AuPd (I41/amd) (on the lattice of PtPd) was studied in TM, where its average DOS within approximately ±0.2 eV of the Fermi level equals 0.698 states/eV per atom.
Within HSE06, NiAuSn (I4/mmm) is found to have a wavenumber of the lowest-lying optical phonon at the Brillouin zone centre (negative if imaginary) of 60.89 cm^-1.
Within HSE06, hexagonal ScZrAg₄Ga₂ (P6̄m2) is found to have an average DOS within approximately ±0.2 eV of the Fermi level of 0.236 states/eV per atom.
Within LDA, cubic Si (silicon) (Ia3̄) (at 4 GPa) (remark: without LO-TO splitting) is found to have a highest Γ-point phonon frequency of 498 cm^-1. In the lab, Si (diamond cubic, Fd-3m) at ambient pressure shows a highest zone-centre phonon of 520 cm⁻¹ (single crystal, micro-Raman).
tetragonal NbIr₂Cu (P4/mmm) was studied in PET-OMat-S (machine-learned potential), where its wavenumber of the lowest-lying optical phonon at the Brillouin zone centre (negative if imaginary) equals 93.41 cm^-1.
orthorhombic In₃SbS₂ (Immm) (at 0.5 GPa) was studied in PBEsol, where its cell volume per atom equals 23.6 Å3/atom.
c-boron nitride (+0.75% shear strain between [110] and [001]) was studied in TASK, where its theoretical lowest direct band-gap energy E_dir equals 10.28 eV. As measured, BN (hexagonal (h-BN), P63/mmc) has a smallest direct gap of 6.45 eV (film, doped, 300 K, photocurrent excitation spectroscopy).
Within PBEsol, tetragonal FeCo₂Sb (I4/mmm) is found to have a cell volume per atom of 12.6 Å3/atom.
Within r²SCAN, orthorhombic CaPtH₄ (Immm) is found to have a relative permittivity ε_r (electronic contribution, averaged over directions) of 5.714 and a n_∞ (orientational average) of 2.390.
Within WC, cubic Li₃SeO₄F (P4̄3m) (remark: doubtful) is found to have a hole effective mass (harmonic mean over directions) of 2.794 m₀.
Within r²SCAN, tetragonal Li₂MgHgSb₂ (P4̄m2) (remark: doubtful) is found to have a m_e* of 0.07 m₀.
Within MACE-MPA-0+D3(BJ) (machine-learned potential), triclinic K₄H₄TeS₃ (P1) (remark: doubtful) is found to have a cell volume per atom of 23.3 Å3/atom.